First-principles data

formula; space group; system; method; remark; result; measured
Hf8Ru3Au intermetallic; P4/mmm, No. 123; -; HSE06; -; "C44 87.04 GPa; ν (Hill average) 0.265; longitudinal sound velocity v_l (polycrystalline) 4.347 km s⁻¹; transverse sound velocity v_t of the polycrystalline aggregate 2.459 km s⁻¹; Debye temperature derived from elastic moduli 304.7 K"; -
imiterite Ag2HgS2; -; -; PET-OMAD-S (machine-learned potential); -; formation enthalpy -0.10 eV atom⁻¹; -
Y3CuSe6; P-1; +3% uniaxial strain along [001]; r²SCAN; -; "maximum first-shell Y–neighbour separation r_max 3.016 Å; average transverse strain -0.960 %"; -
MgTiAu4 intermetallic; Cmmm, No. 65; -; HSE12; without LO-TO splitting; highest-frequency Γ mode without LO–TO splitting 266 cm-1; -
Sb3Sc3TeY; Immm, No. 71; ordered Immm structure with 42% unlike-atom pairs; PBEsol; -; average volume per atom 25.5 Å^3/atom; -
LuCu2As2; P-3m1; -; MACE-MPA-0 (machine-learned potential); without LO-TO splitting; highest-frequency Γ mode without LO–TO splitting 196 cm-1; -
C12H14N4O2; P21/c; -; HSE06+D3; -; "unit cell dimension a 8.300 Å; lattice parameter b 8.322 Å; cell length c 9.420 Å; density 1.452 g/cm^3; ⟨d_NN⟩ 1.149 Å; angle between the a and c axes of the conventional cell 120.1 deg"; a = 8.165, b = 8.7 Å (288 K, X-ray diffraction, on the paper's own axes)
lithium chromium bromide (Li2CrBr4); C2/m, No. 12; +0.8% isotropic strain within the (010) plane; HSE06; -; "directionally averaged hole effective mass (harmonic mean) 2.554 m_e; largest on-site spin moment 3.741 μB; strain energy per atom 0.264 meV per atom; average in-plane normal stress (+ tensile, − compressive) 0.240 GPa"; -
ordered Ta1.5Nb0.5Mo; I4/mmm, No. 139; ordered I4/mmm structure with 67% unlike-atom pairs; TM; -; formation enthalpy -0.11 eV atom⁻¹; -
RuCo4Ni5; P3m1; -; PET-OMat-S (machine-learned potential); -; average volume per atom 11.2 Å^3/atom; -
GeSiTi; P2/c, No. 13; -; r²SCAN; -; calculated band gap 0.00 eV; -
C10H4Bi2S2; P21/c, No. 14; -; rVV10; -; average volume per atom 14.4 Å^3/atom; -
HgS2Se2Zn3; Pmm2, No. 25; -; r²SCAN+rVV10; doubtful: it includes the strain energy of another functional's geometry; formation enthalpy -0.72 eV atom⁻¹; -
GeIn2Te4; I-4; -; PET-MAD-S 1.6 (machine-learned potential); -; formation enthalpy -0.27 eV atom⁻¹; -
GeRh2SiSr2; P4mm, No. 99; -2% isotropic strain within the (001) plane; PET-OMat-S (machine-learned potential); -; "strain energy per atom 7.533 meV per atom; average in-plane normal stress (+ tensile, − compressive) -2.368 GPa"; -
Ni7Ag2 intermetallic; P-62m, No. 189; with the lattice vectors of Ni7Cu2; MACE-MPA-0 (machine-learned potential); -; bulk modulus B_0 295 GPa; -
WAu4 intermetallic; I4/m, No. 87; uniaxial [100] strain of +2%; PET-MAD-S 1.6 (machine-learned potential); -; average volume per atom 17.1 Å^3/atom; -
Cr2Mn intermetallic; C2/m, No. 12; -; MEAM (force field); -; average volume per atom 12.2 Å^3/atom; -
Sc2CrNi9 intermetallic; P4/mmm, No. 123; uniaxial [001] strain of +0.5%; PBEsol+SOC; -; "N(E) within ~0.4 eV of E_F 0.858 states/eV per atom; largest on-site spin moment 1.158 μB; maximum absolute m_orb over all atomic sites 0.012 μB"; -
Cd3MnS3Se; Amm2, No. 38; biaxially strained by +2% in the (001) plane, cell otherwise fixed; HSE06; -; magnetic moment 0.62 μB per atom; -
lanthanum iridium gallium silicide (LaIr2GaSi); I4mm, No. 107; -; PBEsol; -; "C33 216.4 GPa; C44 89.16 GPa; ν (Hill average) 0.257; longitudinal sound velocity v_l (polycrystalline) 4.784 km s⁻¹; transverse sound velocity v_t of the polycrystalline aggregate 2.735 km s⁻¹; Debye temperature derived from elastic moduli 346.4 K"; -
MoFe4Au intermetallic; F-43m, No. 216; +2% isotropic strain within the (001) plane; PBEsol+DMFT; -; "highest long-lived on-site d-electron moment in the paramagnetic (PM) phase 1.228 μB; highest instantaneous on-site magnetic moment of the d electrons 2.108 μB; QP mass enhancement 2.889"; -
As3GaIn5N3; Cm, No. 8; -; r²SCAN; -; average volume per atom 20.4 Å^3/atom; -
Cu2In; C2/m; -; r²SCAN; -; formation enthalpy 0.04 eV atom⁻¹; Cu2In (η, P63/mmc): formation enthalpy = -24 kJ/mol
potassium tetrafluoromanganate(II) (K2MnF4); Fmmm, No. 69; -; LDA; -; magnetic moment 0.00 μB per atom; -
lanthanum chromium silicide (LaCr2Si2); I4/mmm, No. 139; uniaxial [110] strain of -0.8%; PBEsol; -; magnetic moment 0.00 μB per atom; -
IrSiP; Pmn21; +1.5% biaxial strain in the (010) plane; r²SCAN; -; "maximum first-shell Si–neighbour separation r_max 2.470 Å; strain perpendicular to the (010) plane -0.952 %"; -
Ag4OSSn2Te6Zn2; Cm, No. 8; -; MACE-MPA-0 (machine-learned potential); -; bulk modulus B_0 39 GPa; -
tetragonal potassium niobate; -; applied [110]–[001] shear of +5.4%; r²SCAN; doubtful; directionally averaged hole effective mass (harmonic mean) 1.505 m_e; -
GeKRhS4; Imma, No. 74; -; WC; -; formation enthalpy -0.51 eV atom⁻¹; -
Cd4Be3S6Se; R3m; -; PET-OMat-S (machine-learned potential); -; average volume per atom 21.3 Å^3/atom; -
nitrogen (N); P-1, No. 2; uniaxial [010] strain of -1.5%; r²SCAN+D3(BJ); -; calculated band gap 7.31 eV; N2 (Pa-3): optical gap = 8.5 eV (film, 6 K, VUV absorption)